Simulation summary

CuPS3 in P42/mnm
functional: GW (G0W0@r2SCAN)
calculated least direct gap: 2.48 eV
calculated band gap with spin-orbit coupling: 2.38 eV
calculated least direct gap with spin-orbit coupling: 2.45 eV
experiment: band gap 2.2 eV (298 K, UV-vis diffuse reflectance)

Cu2CdO4 in I41/a
functional: GW (G0W0@r2SCAN)
calculated least direct gap: 1.19 eV
calculated band gap with spin-orbit coupling: 1.19 eV
calculated least direct gap with spin-orbit coupling: 1.19 eV

PtCoCuS4 in Imma
functional: GW (G0W0@r2SCAN)
calculated least direct gap: 1.29 eV
calculated least direct gap with spin-orbit coupling: 1.30 eV

VCaSb2O8 in Cmmm
functional: DFT-HSE06
calculated least direct gap: 2.34 eV
calculated band gap with spin-orbit coupling: 2.18 eV

Ag2CdGeTe2Se2 in C2
functional: GW (G0W0@r2SCAN)
calculated least direct gap: 0.71 eV
calculated band gap with spin-orbit coupling: 0.62 eV
calculated least direct gap with spin-orbit coupling: 0.62 eV

Ba3Sr2Sb3 in P63/mcm
functional: r2SCAN+rVV10
calculated least direct gap: 0.43 eV
calculated band gap with spin-orbit coupling: 0.41 eV

orthorhombic InAgS2
functional: GW (G0W0@r2SCAN)
calculated least direct gap: 1.87 eV
calculated band gap with spin-orbit coupling: 1.85 eV
calculated least direct gap with spin-orbit coupling: 1.85 eV
experiment: band gap 2.01 eV (10 K, photoluminescence), band gap 1.94 eV (powder, diffuse reflectance)

(Bi0.3665As0.6335)2Te3 in R-3m, random solid solution
functional: DFT-HSE06
calculated least direct gap: 0.89 eV
calculated gap bowing: -0.22 eV